{"formula": "NaGaTe2", "sg": "I4/mcm", "xc": "DFT-HSE06", "calculated direct band gap [eV]": 1.03, "bandgap calculated with spin–orbit coupling (SOC) [eV]": 0.76}
{"formula": "Ba2Rh3", "sg": "P-3m1", "xc": "DFT-r2SCAN", "formation energy per atom [eV per atom]": -0.2}
{"formula": "hexagonal GeSb2Te4", "sg": "R-3m", "xc": "r2SCAN+rVV10", "net magnetic moment μ [μB/atom]": 0.0}
{"formula": "Ti8GeSi7", "sg": "P-1", "xc": "DFT-r2SCAN", "mean E_vac for a set of vacancies [eV]": 2.03}
{"formula": "clinopyroxene MgGeO3", "xc": "DFT-HSE06", "calculated direct band gap [eV]": 4.67, "experiment": "MgGeO3 (Pbca): optical gap = 5.68 eV (polycrystal, 295 K, diffuse reflectance)"}
{"formula": "YSc2N3", "sg": "P-3m1", "case": "Cl_i", "xc": "the study of a defect (r2SCAN, against HSE06's band edges)", "ΔHf of the defect at EF = E_VBM + Eg/2 in its most favorable growth limit [eV]": 8.36}
{"formula": "Bi3SbS6", "sg": "P21/m", "xc": "r2SCAN+rVV10", "calculated band gap [eV]": 1.2}
{"formula": "Pu2B3C2", "sg": "Cmmm", "xc": "DFT-r2SCAN", "elongation of the Wulff shape": 1.73, "flatness of the equilibrium crystal shape": 1.08, "dominant facet family's share of the equilibrium crystal shape (ECS) area [%]": 73, "surface energy weighted by Wulff facet area fractions [J/m^2]": 1.37, "ΔEf (5 nm particle) [eV per atom]": -0.302}